Task: estimate the PBEsol result for YTe (yttrium monotelluride) (P-6m2) (+2.25% equibiaxial strain in (0001)).
Answer: volume 29.2 Å³ per atom
Experiment gives unstrained YTe (Fm-3m) a volume of 28.30 Å³/atom (diffraction).

Task: estimate the rev-vdW-DF2 result for SnCdCl4 (C2/m).
Answer: volume 27.3 Å³ per atom

Q: What does r²SCAN+rVV10 give for AgCrTe2 (R3m) (+1% biaxial strain in the (0001) plane)?
A: The volume is 26.1 Å³ per atom.

Q: What does SevenNet-l3i5 (machine-learned potential) give for GaAl3O6 (Cm)?
A: The volume is 9.9 Å³ per atom.